Calculations on Cu2WS2Se2 in Fmm2, #42 with MACE-MPA-0+D3(BJ) (machine-learned potential) yield a bulk modulus B of 29 GPa.
With PET-OMAD-S (machine-learned potential), we obtain for InGa2AlAs2N2 in Cm a bulk modulus B of 97 GPa.
Calculations on ordered Sn0.6Si0.2Ge0.2 in Pm, #6 with PET-OMat-S (machine-learned potential) yield a bulk modulus B of 44 GPa.
As measured, ZrO2 (phase not stated) has a bulk modulus of 212 GPa. With DFT-PBE, we obtain for zirconium(IV) oxide (ZrO2) in P4_2/nmc, #137 a bulk modulus B of 164 GPa.
With PET-OMat-S (machine-learned potential), we obtain for ordered Al0.625In0.125Ga0.25P0.25As0.75 in Pm, #6 a bulk modulus B of 66 GPa.
Calculations on PdNi3GeSi in P2_1/m, #11 with MACE-MPA-0 (machine-learned potential) yield a bulk modulus B of 170 GPa.
With PET-OMat-S (machine-learned potential), we obtain for Nb4CN4 in I4/m, #87 a bulk modulus B of 221 GPa.
With DFT-PBE, we obtain for YScN2 in P4/mmm, #123 a bulk modulus B of 174 GPa.
Experimentally, BaSnO3 (Pm-3m) has a bulk modulus of 146 GPa (cubic, ceramic). With rigid-ion Morse (force field), we obtain for cubic barium metastannate a bulk modulus B of 154 GPa.
Calculations on ScLaBiFeO6 in R3, #146 with DFT-PBEsol (remark: not the ground state) yield a bulk modulus B of 120 GPa.
Calculations on HfW2MoN4 in Pm, #6 with PET-OMat-S (machine-learned potential) yield a bulk modulus B of 334 GPa.
With PET-OMat-S (machine-learned potential), we obtain for Co4CuAg3 in P-6m2, #187 a bulk modulus B of 129 GPa.
With PET-OMAD-S (machine-learned potential), we obtain for Pb3SiGe2Sn2 in Fmm2, #42 a bulk modulus B of 42 GPa.
As measured, BiSb3Te6 (alloy, R-3m) has a bulk modulus of 39 GPa (ultrasonic pulse-echo). With PET-MAD-S 1.6+D3(BJ) (machine-learned potential), we obtain for BiSb3Te6 in Pm, #6 a bulk modulus B of 28 GPa.
With DFT-r2SCAN, we obtain for Y3Th in Pm-3m, #221 a bulk modulus B of 41 GPa.
Calculations on Y2Sc3InN6 in C2/m with PET-OMat-S (machine-learned potential) yield a bulk modulus B of 171 GPa.
Calculations on CoPtSi2 in Pmc2_1, #26 with PET-OMat-S (machine-learned potential) yield a bulk modulus B of 183 GPa.
Calculations on RhCo in P-6m2 with PET-OMat-S (machine-learned potential) yield a bulk modulus B of 140 GPa.
With GFN1-xTB (tight binding), we obtain for Si2GeC in P-4m2, #115 a bulk modulus B of 125 GPa.
With PET-OMAD-S (machine-learned potential), we obtain for Zr2TiN3 in P2/m, #10 a bulk modulus B of 245 GPa.
With DFT-PBE, we obtain for Pb4S2SeTe in R3m a bulk modulus B of 47 GPa.
With SevenNet-l3i5 (machine-learned potential), we obtain for In2Ga4As5P in Cm, #8 a bulk modulus B of 56 GPa.
With MACE-MPA-0 (machine-learned potential), we obtain for Cu2PdSn in P2_1/m, #11 a bulk modulus B of 114 GPa.
With PET-OMat-S (machine-learned potential), we obtain for GdCo2Ni3 in Cmmm, #65 (remark: not the ground state) a bulk modulus B of 135 GPa.